WSiC2 in P63mc
functional: PBE
DOS within ~0.2 eV of E_F: 0.461 states/eV per atom

Pb2AuTaO6 in Fm-3m
functional: PBE
DOS within ~0.2 eV of E_F: 0.265 states/eV per atom

AuZr2 in I4/mmm
functional: PBE
DOS within ~0.2 eV of E_F: 0.527 states/eV per atom
average v_F: 4.183 10⁵ m/s

MoAs2 in C2/m, started as C2/m
functional: optB88-vdW
DOS within ~0.2 eV of E_F: 0.351 states/eV per atom

Ru2TaTi in Pmma
functional: LDA
DOS within ~0.2 eV of E_F: 0.698 states/eV per atom

TaW3 in Ama2
functional: r2SCAN
DOS within ~0.2 eV of E_F: 0.610 states/eV per atom

FePd in Pm-3m
functional: r2SCAN
remark: not the ground state
DOS within ~0.2 eV of E_F: 1.053 states/eV per atom
average v_F: 3.336 10⁵ m/s
spin polarisation in the vicinity of the Fermi level: -76.39 %
maximum local spin moment: 3.304 μ_B
measured: FePd (P4/mmm): ordered moment 3.01 μB (powder, for Fe, neutron diffraction at room temperature)

CoMnO6Sn2 in R3, -2.4% biaxial strain in the (0001) plane
functional: PBEsol
DOS within ~0.2 eV of E_F: 0.597 states/eV per atom
spin polarisation in the vicinity of the Fermi level: 97.03 %
maximum local spin moment: 4.163 μ_B
strain energy: 12.05 meV per atom
direction-averaged in-plane stress σ_ip (positive for tension): -6.883 GPa